First-principles data

Zr25Te48 (P-31m) was studied in r2SCAN, where its energy of formation equals -1.05 eV/atom.
Within r2SCAN, Ca1 Cd1 In4 S4 Se4 (F$\bar{4}$3m) is found to have an electronic permittivity by r2SCAN of 6.51.
Within r2SCAN, Ag1 Bi1 O2 (C2/c) is found to have a net moment of 0.00 μB/atom.
Within r2SCAN, N2 Si1 Ti3 (P6$_{3}$/mmc) is found to have a bulk modulus of 219 GPa.
Within r2SCAN, the (10$\bar{1}$) facet of Al2 Mg1 Os2 Ru4 Si7 (P$\bar{1}$) (remark: about 0.9 eV more on a face of like energy) is found to have a semilocal ionisation energy of 3.35 eV and a semilocal electron affinity of 3.05 eV.
gallium phosphate (I$\bar{4}$) was studied in HSE06, where its volume equals 15.4 Å³/atom. Experimentally, GaPO4 (P3121) has a volume of 12.60 Å³/atom (173 K, diffraction).
Within r2SCAN, the (103) facet of As4 B1 Ga1 In2 (I$\bar{4}$) (remark: may be polar) is found to have a surface energy of 0.84 J/m2.
Within DD-r2SCANH with spin-orbit coupling, Cs4 O5 Te1 (I4) is found to have an excess of the least direct gap over the band gap by DD-r2SCANH of 0.00 eV.
Within HSE06+D3, Ag2 Mn1 O6 W1 (P$\bar{3}$1c) is found to have an energy of formation of -1.32 eV/atom.
Within r2SCAN, the (100) facet of Ir1 La4 Mg6 Sn6 (Im$\bar{3}$m) is found to have a surface energy of 0.91 J/m2.
magnesium scandium selenide spinel was studied in HSE06, where its calculated least direct gap equals 2.03 eV and its calculated band gap with spin-orbit coupling equals 1.87 eV. Experiment gives it an optical gap of 2.3 eV (a weak edge, below a stronger one near 2.8 eV, at 295 K, from a Tauc plot of absorption, on a powder).
Within r2SCAN, N19 Zr14 (C2/m) is found to have a density of 5.68 g/cm³, an energy above competing phases of 66 meV/atom and a cohesive energy of 6.89 eV/atom.
Within HSE06, H6 Lu1 Rb3 (P2$_{1}$/c) is found to have an energy of formation of -0.31 eV/atom.
HfTiN2I2 (P2/c) was studied in HSE06, where its calculated band gap equals 1.38 eV.
Within r2SCAN, Co1 Ga2 Ni1 (Fm$\bar{3}$m) is found to have a density of 8.94 g/cm³, an energy above competing phases of 33 meV/atom, a cohesive energy of 4.05 eV/atom and a states at Fermi level of 0.23 per eV per atom.
Al1 Au1 Fe8 (R3m) was studied in r2SCAN, where its energy of formation equals -0.05 eV/atom.
Ge2 Ni2 Tb1 (I4/mmm) was studied in r2SCAN, where its volume equals 15.9 Å³/atom.
Within r2SCAN, Ba2O(O2) (P4/nmm) is found to have a density of 5.74 g/cm³, an energy above competing phases of 20 meV/atom and a cohesive energy of 4.86 eV/atom.
K1 O4 Sc2 Ti1 (R$\bar{3}$m) (ISPIN = 1) was studied in r2SCAN, where its calculated band gap equals 0.00 eV.
O5 Si1 Ti1 Zn1 (Cc) was studied in r2SCAN, where its net moment equals 0.00 μB/atom.
Bi1 Cu2 S4 Sb1 (Pm) was studied in r2SCAN+D4, where its density equals 5.84 g/cm³ and its energy above competing phases equals 73 meV/atom.
Ca1 F2 N1 Na1 Sr1 (P3m1) was studied in r2SCAN, where its density equals 3.59 g/cm³, its energy above competing phases equals 39 meV/atom and its cohesive energy equals 4.31 eV/atom.
Within r2SCAN+rVV10, the (102) facet of Li2 Se2 Zn1 (Pmm2) (remark: may be polar) is found to have a surface energy of 0.59 J/m2.
Co1 Mg3 O4 (Pm$\bar{3}$m) (start: r²SCAN) was studied in G0W0 from r2SCAN, where its band gap by G0W0 from r2SCAN equals 3.53 eV, its least direct gap within one spin by G0W0 from r2SCAN equals 3.60 eV, its splitting of the conduction edge between the spins by G0W0 from r2SCAN equals 0.00 eV and its splitting of the valence edge between the spins by G0W0 from r2SCAN equals 0.00 eV.